Formula, Space group, Case, experiment, Method, Remark, Result
Hf3S8Sn, "P-3m1, no. 164", +3% biaxial strain in the (0001) plane, -, PBE+D3(BJ), doubtful, E(ε) − E(0) 18.72 meV/atom
Si4TiVZr2, "Pmm2, no. 25", -, -, PBEsol, -, ΔE_f -0.6 eV/atom
BrClCsISn, "P4/mmm, no. 123", +2.4% uniaxial strain along [100], -, r2SCAN, -, length of lattice vector c 22.06 angstrom; density ρ 3.918 g/cm^3; mean nearest-neighbour distance 3.134 angstrom; shortest Sn–neighbor distance in the first coordination shell 2.711 angstrom; d_max from Sn to its first coordination shell 3.121 angstrom; average transverse strain -0.278 %
La2Y3LuO9, Cm, -3% biaxial strain in the (100) plane, -, PBE, -, E(ε) − E(0) 21.09 meV/atom; mean in-plane normal stress in the tension-positive convention -7.639 GPa
LuNi4P2, "P42/mnm, no. 136", -, -, LDA, -, DOS near E_F (about ±0.4 eV) 0.668 states/eV per atom
ordered K0.5Li0.5TaO3, "R3, no. 146", +2% uniaxial strain along [0001], -, HSE06@PBE, -, "computed direct gap E_g,dir 4.667 eV"
beta-N4Si3, -, started as P63, "volume = 10.39 Å³/atom (150 K, diffraction)", PBEsol, -, V/N 10 Å³ per atom
Be2Ge, "Fm-3m, no. 225", +2.25% biaxial strain in the (110) plane, -, r2SCAN, -, min. optical phonon freq. at Γ (imag. as negative) 334.4 cm-1
LiPdGa2, Fm-3m, -, -, AM05, -, DOS near E_F (about ±0.2 eV) 0.234 states/eV per atom; average electron speed at the Fermi level 10.59 10⁵ m/s
simple cubic As, -, -, As (R-3m): bulk modulus = 63.1 GPa (298 K), PBE, -, bulk modulus B 80 GPa
CuH2KO2, "C2, no. 5", at 5 GPa, -, PW91, doubtful, harmonic mean of the directional hole effective masses 3.760 m0
Cd2InO5Sc, "P63/mmc, no. 194", -, -, PBEsol, -, ΔE_f -1.8 eV/atom
cubic perovskite O3PbZr, -, -, -, PBE, -, ΔE_f -2.4 eV/atom
stishovite (O2Si), "P42/mnm, no. 136", -1.5% uniaxial strain along [100], "unstrained O2Si (P42/mnm): optical gap = 8.75 eV (single crystal, 290 K, optical absorption threshold)", GW (G₀W₀@PBE), -, computed energy gap 8.0 eV
ordered Si0.5Ge1.5N2O, "P1, no. 1", +0.8% uniaxial strain along [010], -, PBE+D3(BJ), -, m_e* 0.38 m0
zinc-blende CdSe, "F-43m, no. 216", +1.5% biaxial strain in the (111) plane, unstrained CdSe (P63mc): volume = 28.05 Å³/atom (diffraction), PBE+D3(BJ), -, V/N 29 Å³ per atom
GeHfO4, "Cmmm, no. 65", on the lattice of HfSnO4, -, PBE, doubtful, static relative permittivity 62
ordered CsSn2Cl2.5Br2.5, "Cm, no. 8", +2.4% uniaxial strain along [100], -, PET-OMAD-S (machine-learned potential), -, V/N 32 Å³ per atom
Al2As3In, "P3m1, no. 156", -, -, LDA, -, computed energy gap 0.7 eV
B2InP3, "Cmcm, no. 63", -, -, LDA, doubtful: it includes the strain energy of another functional's geometry, ΔE_f 0.3 eV/atom
Cu2Te, "Imm2, no. 44", -, -, RPBE, -, energy relative to the Fm-3m phase -12.02 meV/atom
BiS3Sb, -, "nanosheet, +2.4% biaxial strain in its plane", -, PBE0@PBE, -, ionisation energy 7.1 eV
Ga4Se3S, P3m1, -, -, PBE+D3(BJ), -, ΔE_f -0.6 eV/atom
O4TiV, "I-4m2, no. 119", started as Imm2, -, LDA, -, net magnetic moment μ 0.1 Bohr magnetons per atom
Al2NP, "R3m, no. 160", -, -, MACE-MPA-0 (machine-learned potential), -, V/N 15 Å³ per atom
Se2V, -, "nanosheet, -0.5% uniaxial strain along a shortest lattice vector", -, PBE, not the ground state; doubtful, DOS near E_F (about ±0.2 eV) 0.493 states/eV per atom; spin polarization near E_F -15.36 %; largest local magnetic moment (spin contribution) 0.729 μB
HfPtS4, "P2/m, no. 10", -1% uniaxial strain along [100], -, PBE+D3(BJ), -, lattice constant a 5.577 angstrom; cell parameter along the b axis 3.593 angstrom; length of lattice vector c 5.871 angstrom; density ρ 7.089 g/cm^3; mean nearest-neighbour distance 2.441 angstrom; shortest Pt–neighbor distance in the first coordination shell 2.414 angstrom
ordered Pt2Ge0.25Si0.75, "Pm, no. 6", -, -, PET-OMat-S (machine-learned potential), -, min. optical phonon freq. at Γ (imag. as negative) 34.49 cm-1
delta-NNb, -, -, volume = 10.52 Å³/atom (diffraction), TPSS, -, V/N 11 Å³ per atom
NbO6Sr2Ti, "P4/mmm, no. 123", -2% biaxial strain in the (001) plane, -, PET-OMat-S (machine-learned potential), -, V/N 13 Å³ per atom
Mn2NiO3, P-3m1, -, -, PBE, -, bulk modulus B 161 GPa
BiCuO2, "Immm, no. 71", -1.5% biaxial strain in the (010) plane, -, vdW-DF-C09, -, "computed direct gap E_g,dir 0.525 eV"